Computed values

LDA gives the (010) facet of RuWO5 (ruthenium tungsten oxide) [Amm2, orthorhombic] (7.8 Å film) a calculated electronic band gap of 0.00 eV.

PW91 predicts that the (10-10) surface of R8 Si [R-3] (8.9 Å film, hydrogen-capped) has a calculated electronic band gap of 0.80 eV. In the lab, bulk Si (diamond structure, Fd-3m) shows a band gap of 1.12 eV.

HSE06@PBE gives the (001) facet of ordered Ge0.5Si0.5O2 [P2/c, monoclinic] (4.7 Å film) a calculated electronic band gap of 5.87 eV.

r²SCAN predicts that KLi3PbO4 (potassium lithium lead oxide) [P-1, triclinic] has a calculated electronic band gap of 2.09 eV.

PBEsol gives intermetallic Ta2V [Fmmm, orthorhombic] a calculated electronic band gap of 0.00 eV.

HSE06 gives Sc2AlGaO6 (scandium aluminum gallium oxide) [R3, rhombohedral] a calculated electronic band gap of 6.59 eV.

r²SCAN+D3(BJ) predicts that cadmium(II) chloride (CdCl2) [R-3m, rhombohedral] has a calculated electronic band gap of 4.11 eV. Experimentally, CdCl2 (R-3m) has a band gap of 6.4 eV (single crystal, near-normal-incidence reflectance).

LAK predicts that the (001) surface of monoclinic HfO2 [P21/c] (10.3 Å film) has a calculated electronic band gap of 4.21 eV. As measured, bulk HfO2 (monoclinic, P21/c) has a band gap of 5.7 eV.

r²SCAN gives the (100) facet of NbWCr2N2 (niobium tungsten chromium nitride) [P4/nmm, tetragonal] (6.0 Å film) (remark: doubtful) a calculated electronic band gap of 0.00 eV.

PBE gives intermetallic BaGa5 [P6/mmm, hexagonal] a calculated electronic band gap of 0.00 eV.

r²SCAN+D3(BJ) predicts that the (110) facet of B2 cesium bromide (15.0 Å film) has a calculated electronic band gap of 4.79 eV. Experimentally, bulk CsBr (CsCl type, Pm-3m) has a band gap of 7.3 eV (mostly low-temperature values).

PBE gives the (11-20) facet of Ga5Sb4Bi [R3m, rhombohedral] (8.9 Å film) a calculated electronic band gap of 0.41 eV.